When NaNi3O2F6 [P21/c, #14] is calculated with PBE+U, the lattice constant a is 5.558 Å, the lattice constant b is 4.766 Å, the lattice constant c is 10.67 Å and the β of the conventional cell is 97.10 °. We ran PBEsol on GeH4 [Cmcm] and found that its computed band gap is 0.00 eV. We ran LDA on 2H-tungsten(IV) sulfide [P63/mmc, #194] and found that its lowest optical phonon at the zone centre (negative if imaginary) is 31.62 cm⁻¹. We ran PBEsol on BaSrZrTiO6 [Pmm2, #25] (-2.4% uniaxial strain along [001], other dimensions held) and found that its energy relative to the unstrained cell is 7.790 meV/atom and its uniaxial stress, positive in tension is -7.816 GPa. When ordered In0.5Ga0.5S [P-6m2, #187] is calculated with PBEsol, the hole mass (harmonic mean over directions) is 0.328 m_e. When a 2D sheet of bismuth tellurium chloride (+1.6% uniaxial strain along a shortest lattice vector, other dimensions held) is calculated with SevenNet-0 (machine-learned potential), the energy relative to the unstrained cell is 0.877 meV/atom and the uniaxial stress, positive in tension is 0.321 N/m. We ran RPBE on TiNbO4 [P-4m2, #115] and found that its density of states within about 0.2 eV of the Fermi level is 0.683 states/eV per atom, its spin polarisation near the Fermi level is 90.16 % and its largest spin moment on one atom is 0.495 μB. As measured, ZrNi5 (F-43m) has a formation enthalpy of -210 kJ/mol. We ran PET-OMat-S (machine-learned potential) on AuBe5-type ZrNi5 [F-43m] and found that its energy of formation is -0.33 eV/atom. We ran PW91 on Ca2AuGaO4 [P4/mmm, #123] and found that its density of states within about 0.2 eV of the Fermi level is 0.147 states/eV per atom. When Sn5Si7 [P3m1, #156] is calculated with MACE-MPA-0 (machine-learned potential), the volume is 26.3 Å³/atom. When ordered HgS0.5Se0.5 [P-4m2, #115] (-0.5% uniaxial strain along [001]) is calculated with Stillinger-Weber (force field) (remark: without LO-TO splitting), the top optical phonon is 339 cm-1. We ran PBE on Zn5MnSe2Te4 [Cm, #8] and found that its volume is 27.8 Å³/atom. When LiHgP [F-43m] (+2% biaxial strain in the (111) plane) is calculated with LDA, the lowest optical phonon at the zone centre (negative if imaginary) is 151.5 cm⁻¹. As measured, unstrained NaBr (Fm-3m) has a band gap of 7.1 eV. When rock-salt NaBr [Fm-3m] (+1.2% biaxial strain in the (001) plane) is calculated with HSE06@PBE, the computed smallest direct gap is 5.108 eV. Experimentally, FePd3 (Pm-3m) has a band gap of 0 eV (a metal, no gap). We ran WC on FePd3 [Pmmm, #47] and found that its computed band gap is 0.00 eV. We ran PET-OMAD-S (machine-learned potential) on KYAl8 [C2/m, #12] and found that its volume is 20.9 Å³/atom. When Zn2AsBr [R3m] (+0.75% uniaxial strain along [11-20]) is calculated with LDA, the volume is 23.6 Å³/atom. When zinc silicon nitride [P-6m2, #187] is calculated with LDA, the density of states within about 0.2 eV of the Fermi level is 0.263 states/eV per atom, the mean Fermi velocity is 5.338 10⁵ m/s, the elastic constant C11 is 255.8 GPa, the elastic constant C12 is 469.7 GPa, the elastic constant C13 is 11.29 GPa and the elastic constant C33 is 179.8 GPa. Experimentally, unstrained SiC (P3m1) has a volume of 10.33 Å³/atom (diffraction). When 15R-carborundum [R3m, #160] (-0.5% uniaxial strain along [0001]) is calculated with Vashishta (force field), the volume is 10.3 Å³/atom. In experiments on Nb2C (phase not stated), the formation enthalpy is -195 kJ/mol (298 K). When niobium hemicarbide [Pbcn, #60] is calculated with MACE-MPA-0 (machine-learned potential), the energy of formation is -0.51 eV/atom. When a 2D sheet of vanadium(IV) sulfide is calculated with PBE, the net moment is 0.32 μB/atom. We ran EAM (force field) on FePt2Ni [P-6m2, #187] and found that its volume is 12.5 Å³/atom. When Ga2AlAs3 [Imm2, #44] is calculated with LDA, the lowest optical phonon at the zone centre (negative if imaginary) is 75.91 cm⁻¹. We ran LDA on a 2D sheet of Sb4S3SeTe2 (-2.4% uniaxial strain in its plane, at right angles to a shortest lattice vector) (remark: doubtful) and found that its ionization energy is 5.39 eV.